zinc-blende CdS, +3% [110]/[001] shear strain; r²SCAN; calculated minimum direct energy gap 1.468 eV; vs measured: unstrained CdS (cubic, F-43m): band gap 2.5 eV (298 K)
Ca4Sc6O13 in I-43m; MACE-MPA-0 (machine-learned potential); mean atomic volume 18.4 Å³/atom
LiGaSeS in I212121, -1.5% biaxial strain in the (001) plane; CHGNet 0.3.0 (machine-learned potential) (remark: without LO-TO splitting); top zone-centre optical mode 292 1/cm
Cr2Mn3Al in P4/mmm, No. 123; HSEsol (remark: without LO-TO splitting); top zone-centre optical mode 449 1/cm
AuIrO2 in P6_3/mmc, No. 194; r²SCAN; E_form -0.43 eV/atom
Cs2KI3 in P-3m1, No. 164; DFT-LDA; mean atomic volume 47.5 Å³/atom
NaSrAs in F-43m, No. 216, at the lattice parameters of NaSrP; r²SCANh; calculated bandgap energy 2.44 eV
Ta2CTe2 in R-3m, No. 166, at the lattice parameters of Ta2CSe2; rVV10 (remark: without LO-TO splitting); top zone-centre optical mode 592 1/cm
Zr5Zn in P-62m, No. 189; GGA-PBEsol; lowest zone-center optical phonon frequency (negative if imaginary) 66.95 1/cm
PbSiAs2 in I-42d, No. 122; HSE; mean atomic volume 25.0 Å³/atom
VTa2B2 in P4/mbm, No. 127; PET-OMAD-S (machine-learned potential); E_form -0.80 eV/atom
AlF3 in Pm-3m, No. 221; r²SCAN; calculated bandgap energy 8.66 eV; vs measured: AlF3 (R-3c): band gap 11.0 eV (approximate value)
δ-AuSn in P63/mmc, -1% uniaxial strain along [0001]; PET-MAD-S 1.6 (machine-learned potential); mean atomic volume 22.9 Å³/atom; vs measured: unstrained AuSn (P63/mmc): volume 22.35 Å³/atom (diffraction)
ScY2P in R-3m; MACE-MPA-0 (machine-learned potential); E_form -0.64 eV/atom
Sr2Pt3Sn in R-3m, No. 166, at the lattice parameters of Sr2Rh3Sn; GGA-PBEsol; phonon resistivity ρph perpendicular to c at T = 300 K 26.43 micro-ohm cm; ρph(300 K) along c 10.84 micro-ohm cm; EPC constant λ 0.377; conduction-electron mean free path at 300 K 7.683 nm
AlTlP2 in I-42d, No. 122; HSE03; mean atomic volume 23.6 Å³/atom
Ti2Cr in Cmcm, No. 63, pressure: 8 GPa; PET-OMAD-S (machine-learned potential); mean atomic volume 13.7 Å³/atom
Mg2Zn3CdO6 in P1, No. 1; r²SCAN; E_form -1.94 eV/atom
PtCuSbS2 in Cmc2_1, No. 36; PET-OMat-S (machine-learned potential); incompressibility 93 GPa
RuPt2Au in P4/mmm, No. 123; PET-OMAD-S (machine-learned potential); incompressibility 238 GPa
Ta4Nb4MnFe in Cmmm; HSE; density of states N(E) averaged over approximately EF ± 0.4 eV 0.578 states/eV per atom; Γ-point frequency of the computational cell's topmost phonon branch 281.4 1/cm
Ti6Si2P in P-62m; r²SCAN; ρ(300 K) 29.1 micro-ohm cm
RhPdZnAl in P4mm, No. 99, pressure: 3 GPa; N12; density of states N(E) averaged over approximately EF ± 0.2 eV 0.298 states/eV per atom; ⟨vF⟩ 6.993 10⁵ m/s
Hf4N2AsSb in P-6m2, No. 187; HSE; E_form -1.20 eV/atom